{"compound": "Ge2PoI2", "space_group": "R-3m", "method": "HSE06+D3", "computed least direct gap [eV]": 1.34, "density [g/cm³]": 6.43}
{"compound": "NdOsRhB₂", "space_group": "Fdd2", "method": "PBEsol, quasi-harmonic to first order", "mean linear thermal expansion at 300 K by PBEsol [10⁻⁶/K]": 5.3, "mean linear thermal expansion from 300 to 1000 K by PBEsol [10⁻⁶/K]": 6.2, "mean Grüneisen parameter at 300 K by PBEsol": 1.30, "thermal pressure coefficient at 300 K by PBEsol [MPa/K]": 2.99}
{"compound": "ScGa₂AsO₆", "space_group": "P-3", "method": "r²SCAN+D4", "remark": "without LO-TO splitting", "highest zone-center phonon [cm⁻¹]": 758}
{"compound": "Tl2SbF5", "space_group": "P4mm", "method": "HSE06 hybrid DFT", "computed least direct gap [eV]": 5.03}
{"compound": "ScAlN₂", "space_group": "R3m", "method": "r²SCAN+rVV10", "density [g/cm³]": 3.67, "cohesive energy [eV/atom]": 6.02}
{"compound": "Sr₂SiS₃F₂", "space_group": "Pnma", "system": "window: 120 400", "method": "r2SCAN meta-GGA", "strongest Raman line between 120 and 400 cm⁻¹ [cm⁻¹]": 362, "scattering efficiency of the strongest Raman line between 120 and 400 cm⁻¹ [10⁻⁹ per cm and steradian]": 184.4, "scattering efficiency of all the Raman lines between 120 and 400 cm⁻¹, longitudinal ones aside [10⁻⁹ per cm and steradian]": 451.4, "share of the strongest Raman line between 120 and 400 cm⁻¹ in the spectrum's area [%]": 35, "highest vibration at Γ, without the longitudinal shift [cm⁻¹]": 639}
{"compound": "lithium niobate-type MgGeO₃", "lab value": "MgGeO3 (C2/c): volume 10.88 Å³/atom (293 K, diffraction)", "method": "r2SCAN meta-GGA", "volume [Å³ per atom]": 9}
{"compound": "Li₂PtP", "space_group": "F-43m", "method": "r2SCAN meta-GGA", "phonon-limited resistivity at 300 K along the best direction in r2SCAN [μΩ cm]": 47.26, "ratio of the highest to the lowest resistivity by direction in r2SCAN": 1, "phonon-limited resistivity at 77 K by Ziman's formula in r2SCAN [μΩ cm]": 10.25, "rise of the phonon-limited resistivity with temperature at 300 K in r2SCAN [% per K]": 0.349, "Drude lifetime of the electrons at 300 K in r2SCAN [fs]": 2.8, "plasma energy in r2SCAN [eV]": 6.09}
{"compound": "LiTaS3", "space_group": "R3c", "method": "r2SCAN meta-GGA", "mean mass of the heavier carrier [mₑ]": 0.84}
{"compound": "Ge(NH₂)₂", "space_group": "Cmc2₁", "method": "r²SCAN+rVV10", "density [g/cm³]": 2.64, "energy above competing phases [meV/atom]": 70, "cohesive energy [eV/atom]": 3.53}
{"compound": "La2CrO6", "space_group": "C2/c", "method": "r2SCAN meta-GGA", "density [g/cm³]": 5.51, "energy above competing phases [meV/atom]": -91, "cohesive energy [eV/atom]": 6.19}
{"compound": "orthorhombic LaGaO₃", "space_group": "Pnma", "method": "r2SCAN meta-GGA", "electron effective mass [electron masses]": 0.48}